{"compound": "orthorhombic TiSe5", "space_group": "No. 63", "method": "rev-vdW-DF2", "shear modulus (VRH average) [GPa]": 14.19, "Young's modulus (Voigt–Reuss–Hill average) [GPa]": 36.81, "νH": 0.298}
{"compound": "monoclinic C24H16", "space_group": "No. 4", "system": "under 2 GPa", "method": "CHGNet 0.3.0+D3(BJ) (machine-learned potential)", "remark": "doubtful: it relaxed to a cell whose proportions differ from the given one's by over 8%", "lowest zone-centre optic mode frequency (negative when imaginary) [cm⁻¹]": 16.84}
{"compound": "monoclinic TlH2N", "space_group": "No. 11", "system": "(001) biaxial strain, ε∥ = +1.5%, ε⊥ = 0", "method": "B1WC", "remark": "doubtful: a control may not isolate what it is meant to, or may not be quite as described", "calculated smallest direct gap [eV]": 1.885}
{"compound": "hexagonal TaNiGe", "space_group": "No. 189", "method": "PBEsol", "average volume per atom [A^3/atom]": 14.0}
{"compound": "La4PTe2S", "space_group": "P2/m", "method": "r2SCAN", "Debye temperature (elastic) [K]": 264.1}
{"compound": "orthorhombic NbCu2Al6", "space_group": "No. 69", "method": "MACE-MPA-0 (machine-learned potential)", "lowest zone-centre optic mode frequency (negative when imaginary) [cm⁻¹]": -36.49}
{"compound": "MgHg2ZnS4", "space_group": "R3m", "method": "PBEsol", "elastic stiffness coefficient c13 [GPa]": 44.99, "elastic stiffness coefficient c33 [GPa]": 104.3, "elastic stiffness coefficient c44 [GPa]": 15.92, "νH": 0.366, "speed of sound (longitudinal, polycrystalline) [km s⁻¹]": 3.958, "transverse sound velocity vt of the polycrystalline aggregate [km s⁻¹]": 1.821}
{"compound": "orthorhombic Fe4Co4PtNi", "space_group": "No. 38", "system": "under 5 GPa", "method": "v2-sregTM", "electronic density of states near the Fermi level (within about 0.2 eV) [states/eV per atom]": 0.822, "degree of spin polarisation around EF [%]": -51.58, "largest on-site spin moment [Bohr magnetons]": 2.715}
{"compound": "tetragonal MnPt4Ni3", "space_group": "No. 139", "method": "PBEsol", "remark": "doubtful", "net magnetic moment μ [μB per atom]": 0.70}
{"compound": "Li2SnF6", "space_group": "P321", "method": "MACE-MPA-0 (machine-learned potential)", "average volume per atom [A^3/atom]": 12.3}
{"compound": "C6H9N3S2", "space_group": "P21", "method": "LDA", "calculated smallest direct gap [eV]": 1.782}
{"compound": "triclinic Sr10N4SeS3", "space_group": "No. 1", "system": "ε_biax = -2% in the (010) plane", "method": "AM05", "electron band mass [m₀]": 0.28}
{"compound": "orthorhombic MnCoSi", "system": "uniaxially strained by +2% along [010], zero transverse strain", "method": "r2SCAN", "electronic density of states near the Fermi level (within about 0.4 eV) [states/eV per atom]": 0.290, "degree of spin polarisation around EF [%]": 7.52, "largest on-site spin moment [Bohr magnetons]": 3.466, "total energy per atom referenced to zero strain [meV atom⁻¹]": 3.836, "uniaxial normal stress (compression negative) [GPa]": 5.304, "observed": "unstrained MnCoSi (TiNiSi type, Pnma): ordered moment = 3 μB (for Mn, approximate)"}
{"compound": "CdHgO2", "space_group": "I-42d", "method": "r2SCAN", "average volume per atom [A^3/atom]": 17.2, "observed": "CdHgO2 (C2/m): volume = 15.04 Å³/atom (diffraction)"}
{"compound": "orthorhombic Hf3Ta4TiSi4", "space_group": "No. 38", "system": "ε_biax = +1% in the (001) plane", "method": "r2SCAN+SOC", "electronic density of states near the Fermi level (within about 0.4 eV) [states/eV per atom]": 0.511}
{"compound": "tetragonal silica", "space_group": "No. 141", "system": "-1% [100] uniaxial strain", "method": "r2SCAN", "remark": "without LO-TO splitting", "top zone-centre optical mode [cm⁻¹]": 1261, "observed": "unstrained SiO2 (rutile (stishovite), P42/mnm): highest zone-centre phonon = 967 cm⁻¹ (Raman scattering)"}
{"compound": "monoclinic Ca2SiTe4", "space_group": "No. 11", "method": "vdW-DF-C09", "mh* (harmonic average over directions) [m₀]": 0.403}
{"compound": "AlGaO3", "space_group": "C2/c", "system": "+1.6% biaxial strain in the (001) plane, other dimensions held", "method": "r2SCAN", "calculated band-gap energy [eV]": 3.46, "observed": "AlGaO3 (alloy, R-3c): band gap = 6.45 eV (film, XPS energy-loss onset)"}
{"compound": "ScGaAl2N4", "space_group": "C2/m", "method": "PET-OMat-S (machine-learned potential)", "average volume per atom [A^3/atom]": 9.6}
{"compound": "Sr2WTiO6", "space_group": "C2/m", "method": "LDA", "electronic density of states near the Fermi level (within about 0.2 eV) [states/eV per atom]": 0.270}
{"compound": "triclinic Ag2HgSiSeTe3", "space_group": "No. 1", "method": "LDA", "remark": "doubtful: it includes the strain energy of another functional's geometry", "heat of formation [eV/atom]": 0.01}
{"compound": "cubic NbCo2Si", "space_group": "No. 225", "method": "r2SCAN", "mass per unit volume [g/cm^3]": 7.903, "average distance from each atom to its closest neighbor [Å]": 2.535, "length of lattice vector a [Å]": 5.855, "average Si-site bond length (8 nearest neighbors) [Å]": 2.535}
{"compound": "orthorhombic NbPdSi", "space_group": "No. 62", "system": "ε_biax = -2.4% in the (010) plane", "method": "PBEsol+DMFT", "calculated band-gap energy [eV]": 0.00}
{"compound": "trigonal TaWS2Te2", "space_group": "No. 156", "method": "r2SCAN+D3(BJ)", "heat of formation [eV/atom]": -0.57}